Boltzmann equation in PET-MAD, on a structure that the potential relaxed and DFT didn't gives the strontium cadmium zinc oxide SrCdZn₂O₄ in I-42m (temperature: 300) a mean lattice thermal conductivity at 300 K by the Boltzmann equation in a learned potential of 6.02 W/(m K), a lattice thermal conductivity in its best direction at 300 K by the Boltzmann equation in a learned potential of 6.95 W/(m K), a lattice thermal conductivity in its worst direction at 300 K by the Boltzmann equation in a learned potential of 4.15 W/(m K), a ratio of the best direction's lattice thermal conductivity to the worst's at 300 K by the Boltzmann equation in a learned potential of 1.67, a mean lattice thermal conductivity with one isotope of each element at 300 K by the Boltzmann equation in a learned potential of 6.11 W/(m K) and a mean width of the phonons, as a share of their frequency, at 300 K by the Boltzmann equation in a learned potential of 2.50 %.
Boltzmann equation in PET-MAD, on a structure that the potential relaxed and DFT didn't gives ilmenite-type ZnSnO₃ in R-3 (temperature: 300) a mean lattice thermal conductivity at 300 K by the Boltzmann equation in a learned potential of 6.57 W/(m K), a lattice thermal conductivity in its best direction at 300 K by the Boltzmann equation in a learned potential of 6.94 W/(m K), a lattice thermal conductivity in its worst direction at 300 K by the Boltzmann equation in a learned potential of 5.85 W/(m K), a ratio of the best direction's lattice thermal conductivity to the worst's at 300 K by the Boltzmann equation in a learned potential of 1.19, a mean lattice thermal conductivity with one isotope of each element at 300 K by the Boltzmann equation in a learned potential of 6.67 W/(m K) and a mean width of the phonons, as a share of their frequency, at 300 K by the Boltzmann equation in a learned potential of 2.32 %.
Boltzmann equation in PET-MAD, on a structure that the potential relaxed and DFT didn't gives Sr2GeS4 in P21 (temperature: 300) a mean lattice thermal conductivity at 300 K by the Boltzmann equation in a learned potential of 0.94 W/(m K), a lattice thermal conductivity in its best direction at 300 K by the Boltzmann equation in a learned potential of 1.11 W/(m K), a lattice thermal conductivity in its worst direction at 300 K by the Boltzmann equation in a learned potential of 0.79 W/(m K), a ratio of the best direction's lattice thermal conductivity to the worst's at 300 K by the Boltzmann equation in a learned potential of 1.41, a mean lattice thermal conductivity with one isotope of each element at 300 K by the Boltzmann equation in a learned potential of 0.95 W/(m K) and a mean width of the phonons, as a share of their frequency, at 300 K by the Boltzmann equation in a learned potential of 4.57 %.
Boltzmann equation in PET-MAD, on a structure that the potential relaxed and DFT didn't predicts that wurtzite ZnO in P63mc (temperature: 300) has a mean lattice thermal conductivity at 300 K by the Boltzmann equation in a learned potential of 54.13 W/(m K), a lattice thermal conductivity in its best direction at 300 K by the Boltzmann equation in a learned potential of 60.39 W/(m K), a lattice thermal conductivity in its worst direction at 300 K by the Boltzmann equation in a learned potential of 51.00 W/(m K), a ratio of the best direction's lattice thermal conductivity to the worst's at 300 K by the Boltzmann equation in a learned potential of 1.18, a mean lattice thermal conductivity with one isotope of each element at 300 K by the Boltzmann equation in a learned potential of 60.74 W/(m K) and a mean width of the phonons, as a share of their frequency, at 300 K by the Boltzmann equation in a learned potential of 0.69 %. Measurements on it find a thermal conductivity of 54 W/(m K) (300 K, handbook value).
Boltzmann equation in PET-MAD, on a structure that the potential relaxed and DFT didn't predicts that MgAl₂SiN₄ in Pmn2₁ (temperature: 300) has a mean lattice thermal conductivity at 300 K by the Boltzmann equation in a learned potential of 92.76 W/(m K), a lattice thermal conductivity in its best direction at 300 K by the Boltzmann equation in a learned potential of 95.07 W/(m K), a lattice thermal conductivity in its worst direction at 300 K by the Boltzmann equation in a learned potential of 88.39 W/(m K), a ratio of the best direction's lattice thermal conductivity to the worst's at 300 K by the Boltzmann equation in a learned potential of 1.08, a mean lattice thermal conductivity with one isotope of each element at 300 K by the Boltzmann equation in a learned potential of 96.62 W/(m K) and a mean width of the phonons, as a share of their frequency, at 300 K by the Boltzmann equation in a learned potential of 0.31 %.
Boltzmann equation in PET-MAD, on a structure that the potential relaxed and DFT didn't gives Cd₄Se₃S in Pmn2₁ (temperature: 300) a mean lattice thermal conductivity at 300 K by the Boltzmann equation in a learned potential of 6.45 W/(m K), a lattice thermal conductivity in its best direction at 300 K by the Boltzmann equation in a learned potential of 7.06 W/(m K), a lattice thermal conductivity in its worst direction at 300 K by the Boltzmann equation in a learned potential of 5.48 W/(m K), a ratio of the best direction's lattice thermal conductivity to the worst's at 300 K by the Boltzmann equation in a learned potential of 1.29, a mean lattice thermal conductivity with one isotope of each element at 300 K by the Boltzmann equation in a learned potential of 6.64 W/(m K) and a mean width of the phonons, as a share of their frequency, at 300 K by the Boltzmann equation in a learned potential of 3.10 %.
Boltzmann equation in PET-MAD, on a structure that the potential relaxed and DFT didn't predicts that beta-Sr2SiO4 in P21/c (temperature: 300) has a mean lattice thermal conductivity at 300 K by the Boltzmann equation in a learned potential of 1.59 W/(m K), a lattice thermal conductivity in its best direction at 300 K by the Boltzmann equation in a learned potential of 2.13 W/(m K), a lattice thermal conductivity in its worst direction at 300 K by the Boltzmann equation in a learned potential of 1.12 W/(m K), a ratio of the best direction's lattice thermal conductivity to the worst's at 300 K by the Boltzmann equation in a learned potential of 1.91, a mean lattice thermal conductivity with one isotope of each element at 300 K by the Boltzmann equation in a learned potential of 1.60 W/(m K) and a mean width of the phonons, as a share of their frequency, at 300 K by the Boltzmann equation in a learned potential of 3.61 %.
Boltzmann equation in PET-MAD, on a structure that the potential relaxed and DFT didn't gives the zinc telluride ZnTe in F-43m (temperature: 300) a mean lattice thermal conductivity at 300 K by the Boltzmann equation in a learned potential of 28.28 W/(m K), a lattice thermal conductivity in its best direction at 300 K by the Boltzmann equation in a learned potential of 28.28 W/(m K), a lattice thermal conductivity in its worst direction at 300 K by the Boltzmann equation in a learned potential of 28.28 W/(m K), a ratio of the best direction's lattice thermal conductivity to the worst's at 300 K by the Boltzmann equation in a learned potential of 1.00, a mean lattice thermal conductivity with one isotope of each element at 300 K by the Boltzmann equation in a learned potential of 29.66 W/(m K) and a mean width of the phonons, as a share of their frequency, at 300 K by the Boltzmann equation in a learned potential of 0.95 %. When it is measured, the thermal conductivity is 0.18 W/(cm K) (300 K, lattice part).